Computed values

Task: estimate the r2SCAN+rVV10+SOC result for MgAlIn2 [F222].
Answer: computed energy band gap 0.00 eV

Q: What does DFT (r2SCAN) give for trigonal Bi2O2S [No. 164] (biaxially strained by +2% in the (0001) plane, cell otherwise fixed)?
A: The computed energy band gap is 1.93 eV.

Task: estimate the GW (G0W0@HSE06) result for orthorhombic AgAlSTe [No. 24].
Answer: computed energy band gap 2.25 eV

Task: estimate the GW (G0W0@r2SCAN) result for trigonal Ga2AlPAs2 [No. 156] (+0.75% (0001) biaxial strain).
Answer: computed energy band gap 1.98 eV

Task: estimate the r2SCANh result for CaSiO3 [Cmcm].
Answer: computed energy band gap 5.17 eV

Task: estimate the hybrid DFT (HSE06) result for TiVGe [Ima2].
Answer: computed energy band gap 0.00 eV

Task: estimate the LDA (VWN) result for beta-GaSe.
Answer: computed energy band gap 0.70 eV
In experiments on it, the band gap is 2.0 eV.

Task: estimate the GW (G0W0@HSE06) result for rhombohedral WMoS4 [No. 160].
Answer: computed energy band gap 1.68 eV
Measurements on Mo0.5W0.5S2 (R3m) find a band gap of 2.2 eV (nanostructure, 1 layer, 295 K, scanning tunnelling spectroscopy).